First-principles data

## Ag2S4SiZn (Pc, No. 7)
r²SCAN+rVV10 results
cell volume per atom: 20.5 Å3/atom

## GeS3Sn (Pnma, No. 62)
rev-vdW-DF2 results
cell volume per atom: 22.9 Å3/atom
measured: GeS3Sn (P21/c): volume = 24.47 Å³/atom (diffraction)

## PdInF5 (P21)
r²SCAN results
cell volume per atom: 13.3 Å3/atom

## Zr2PtSb4 (C2/m)
r²SCAN+rVV10 results
cell volume per atom: 23.3 Å3/atom

## CCoZr3 (Cmcm, No. 63)
r²SCAN results
cell volume per atom: 16.7 Å3/atom

## Ta(CN2)N (P42/m)
r²SCAN+rVV10 results
cell volume per atom: 13.5 Å3/atom

## BiCd2Cl7 (P21, No. 4)
rev-vdW-DF2 results
cell volume per atom: 30.4 Å3/atom

## Cd2Cs3Se6V (C2/c, No. 15)
r²SCAN results
cell volume per atom: 36.5 Å3/atom

## Ca3N2 (C2/m)
r²SCAN results
cell volume per atom: 19.9 Å3/atom

## LuCo (P63/mmc)
r²SCAN results
cell volume per atom: 19.4 Å3/atom

## Ag35In13La8 (Pm, No. 6), non-spin-polarized
r²SCAN results
cell volume per atom: 21.4 Å3/atom

## dhcp La (P63/mmc)
r²SCAN results
cell volume per atom: 37.3 Å3/atom
measured: volume = 37.42 Å³/atom (diffraction)

## O5Y2Zn2 (C2/c, No. 15)
r²SCAN results
cell volume per atom: 14.2 Å3/atom

## C5Ti3W4 (R-3m, No. 166)
r²SCAN results
cell volume per atom: 11.2 Å3/atom

## AgAsMoS (R3m, No. 160)
r²SCAN+rVV10 results
cell volume per atom: 17.8 Å3/atom

## SnSe7 (P-1)
r²SCAN+rVV10 results
cell volume per atom: 27.2 Å3/atom